Task: estimate the DFT-PBE result for Ga1 In1 N4 Sc2 [#111].
Answer: elastic constant C33 178.2 GPa and elastic constant C44 64.17 GPa

Q: What does GFN1-xTB (tight binding) give for Mo1 S1 Se3 W1 [#156] (+1% uniaxial strain along [11-20])?
A: The mean electron effective mass is 0.91 m_e.

Task: estimate the HSE06@PBE result for ferroelectric orthorhombic ZrO₂ (+2% biaxial strain in the (100) plane).
Answer: calculated smallest direct gap 5.886 eV
When unstrained ZrO2 (monoclinic, P21/c) is measured, the smallest direct gap is 5.3 eV (electron energy loss spectroscopy).

Task: estimate the PW91 result for Li1 Te2 Y1 [#166] (remark: doubtful: it includes the strain energy of another functional's geometry).
Answer: formation energy -1.34 eV/atom

Q: What does DFT-PBE give for Cu5 W1 [#167]?
A: The volume is 12.7 Å³/atom.

Task: estimate the HSE06@PBE result for a nanosheet of O1 Pb1.
Answer: ionization energy 5.48 eV

Task: estimate the DFT-HSE06 result for a nanosheet of ordered W₀.₅Mo₀.₅S₂ (+0.75% biaxial strain in its plane).
Answer: electron affinity 4.14 eV

Q: What does DFT (LDA) give for Al3 C3 Sc1 [#194] (+1% uniaxial strain along [0001])?
A: The energy relative to the unstrained cell is 1.037 meV/atom and the uniaxial stress, positive in tension is 3.014 GPa.

Task: estimate the DFT-r2SCAN result for a nanosheet of Mo1 O5 V1.
Answer: ionization energy 6.11 eV

Task: estimate the WC result for Au1 In1 Te2 [#160].
Answer: calculated band gap 0.00 eV

Q: What does GFN1-xTB (tight binding) give for Mo1 N3 Ti4 [#194]?
A: The bulk modulus is 189 GPa.

Q: What does DFT (LDA) give for V2W2Se7Te [P3m1] (remark: doubtful: the smearing may have much effect on the result)?
A: The net magnetic moment is 0.08 μB/atom.

Q: What does DFT (LDA) give for CsBa2PBr2 [P-6m2]?
A: The shear modulus (Hill average) is 12.91 GPa, the Young's modulus (Hill average) is 33.57 GPa, the elastic constant C11 is 41.82 GPa, the elastic constant C12 is 22.99 GPa and the elastic constant C13 is 18.06 GPa.

Q: What does r2SCAN+rVV10 give for S2 Se2 Sn1 V1 [#187] (remark: doubtful: it includes the strain energy of another functional's geometry)?
A: The formation energy is -0.43 eV/atom.

Task: estimate the DFT-PBEsol result for TiMoB4 [Pmmm].
Answer: calculated band gap 0.00 eV

Q: What does DFT-PBEsol give for ordered PbS₀.₅Se₀.₅ [#156]?
A: The density is 6.559 g/cm³, the mean distance to the nearest neighbour is 2.909 Å, the lattice constant a is 5.037 Å, the lattice constant c is 6.053 Å and the mean distance from the Pb site to its 4 nearest neighbours is 2.921 Å.

Q: What does DFT-PBEsol give for Al6 Co6 Ti1 [#191]?
A: The net magnetic moment is 0.15 μB/atom.

Q: What does DFT-PBE give for Co1 Se1 [#63] (+2% biaxial strain in the (001) plane)?
A: The volume is 15.2 Å³/atom.
As measured, unstrained Co1 Se1 (P63/mmc) has a volume of 15.12 Å³/atom (diffraction).

Task: estimate the MACE-MPA-0 (machine-learned potential) result for AuAlGa [F-43m].
Answer: longitudinal speed of sound in a polycrystal 3.783 km/s, transverse speed of sound in a polycrystal 1.770 km/s and elastic Debye temperature 222.1 K

Q: What does PET-OMat-S (machine-learned potential) give for wurtzite AlSb?
A: The formation energy is -0.14 eV/atom.
In the lab, AlSb (F-43m) shows a formation enthalpy of -50.4 kJ/mol, or -0.261 eV/atom (298 K).

Q: What does DFT-PBE give for Ag1 Co1 In1 Sb1 [#31] (remark: doubtful)?
A: The lattice constant b is 7.319 Å.

Q: What does DFT-PBEsol give for a nanosheet of ordered SnS₀.₅Se₀.₅ (remark: without LO-TO splitting)?
A: The highest zone-center phonon frequency is 273 cm-1.

Q: What does SCAN give for Hf1 O8 Si1 Zr2 [#8] (remark: doubtful: it includes the strain energy of another functional's geometry)?
A: The formation energy is -3.49 eV/atom.

Q: What does DFT-PBEsol give for ordered Cd₀.₂Mg₀.₈O [#119] (-2.4% biaxial strain in the (001) plane, other dimensions held)?
A: The mean electron effective mass is 0.36 m_e.